At the r²SCAN level, Be3Cu2Hf (space group P6/mmm) shows a magnetization M of 0.00 μB per atom.
According to r²SCAN, Ca2C (space group P4/mmm) has a calculated density of 1.80 g/cm^3, an energy above the lowest-energy combination of other phases of 87 meV per atom, a cohesive energy (E_coh) of 4.00 eV/atom and a Fermi-level density of states of 0.85 per eV per atom.
According to HSE06+D3, WS2 (tungsten disulfide) (space group P63/mmc) has a calculated smallest direct band-gap energy Eg,dir of 2.40 eV, a calculated density of 8.19 g/cm^3 and an energy above the lowest-energy combination of other phases of -911 meV per atom. In the lab, it shows a smallest direct gap of 1.97 eV (roughly, as the A exciton's energy, at an unstated temperature, by spectroscopic ellipsometry, on exfoliated multilayer flakes) and a density of 7.51 g/cm³.
According to r2SCAN+rVV10, SrBrCl (space group Pnma) has a calculated density of 4.15 g/cm^3, an energy above the lowest-energy combination of other phases of -27 meV per atom and a cohesive energy (E_coh) of 4.29 eV/atom.
According to r²SCAN, CdCrO4 (cadmium chromate) (space group Cmcm) has a volume per atom of 14.3 A^3/atom. Measurements on CdCrO4 (Cmcm) find a volume of 14.29 Å³/atom (diffraction).
According to r2SCAN, from the optical spectrum, BiLiSb2 (space group P-3m1) has a Drude plasma frequency of 9.73 eV.
According to r2SCAN+rVV10, Ca3AsN (space group Imma) has an E_form of -1.33 eV/atom.
According to DD-r2SCANH with spin-orbit coupling, BaC4O4 (barium squarate) (space group I41/a) has a difference between the lowest direct and fundamental band gaps (E_dir − Eg) in DD-r2SCANH of 0.09 eV.